First-principles data

Compound	Symmetry	System	Functional	Remark	Net moment [μB per atom]	observed
AgCu₂MnSe₄	Aem2	-	PBEsol	-	0.27	-
RhCo₇	Fm-3m	+1.5% isotropic strain within the (001) plane	SOGGA	-	1.57	-
TiCo₄Pt	F-43m	(111)-plane biaxial strain: -1.5%, cell clamped out of plane	PBEsol	-	0.88	-
Rb₂HgRuF₆	Fm-3m	-	r2SCAN	-	0.20	-
Ni2SiO4	Fd-3m	-	MVS	-	0.57	-
K₂IrF₆ (potassium hexafluoroiridate(IV))	P-3m1	-	LAK	-	0.11	-
Sr₂TiRuO₆	Fm-3m	-	LAK	-	0.20	-
LuNi₅	P6/mmm	+2% [0001] uniaxial strain	PBEsol	-	0.24	-
CoPt3	Pm-3m	-	WC	-	0.68	saturation moment per atom = 0.7 μB
MnCr₂GeS₆	R3	ordering with R3 symmetry, 100% of pairs unlike	PBEsol	-	0.70	-
CsCl-type cobalt monosilicide	-	[001] axis strained by +1.6%, remaining dimensions unchanged	rSCAN	-	0.46	-
C18H19Br2FeN6O3S2	Cc	-	r²SCAN+rVV10	doubtful: the run may have ended in a false, metastable or unconverged electronic or spin state	0.10	-
Ag₂CoSiTe₄	I-42m	+1.6% isotropic strain within the (001) plane	PBEsol	-	0.24	-
NiIn2O4	Imma	-	r2SCAN	-	0.29	-
Pd₂Pt₃Ni₂	I4mm	-	HISS	-	0.57	-
TiTaFeRh	F-43m	-	r2SCAN	-	0.40	-
Ta₃Ir₄Co	P4/mmm	-	SOGGA	-	0.29	-
CrFe₂Ni₅	I4/mmm	-	rev-vdW-DF2	doubtful	0.64	-
CrGeF4	C2/c	at 3 GPa	r2SCAN	-	0.67	-
Fe₃Zn	R-3m	in the ferromagnetic phase	optB86b-vdW	-	1.82	-
Ti4CrC2N3	I4mm	-	HSE06	not the ground state	0.27	-
Fe3AlGe2	P6/mmm	spins alternating (0001) planes	rMS-RPBEl	-	0.00	-
MgMnH6	P312	-	PBEsol+SOC	not the ground state	0.37	-
Hf5MoCo4	P4/mmm	-	PBEsol	-	0.15	-